Computed values

YC3O6H3 [R3m] / r²SCAN / static permittivity: 7.3
cubic AgInC4N4 [P-43m] / r²SCAN / static permittivity: 3.4
rhombohedral MgSc2GeO6 [R3], at the lattice parameters of MgSc2SnO6 / PBEsol / static permittivity: 20.2
orthorhombic lanthanum tantalate [Cmc2_1] / PBEsol / static permittivity: 45.8; vs lab value: LaTaO4 (monoclinic P21/c): static permittivity 21.2 (ceramic, 300 K, infrared reflectivity fit)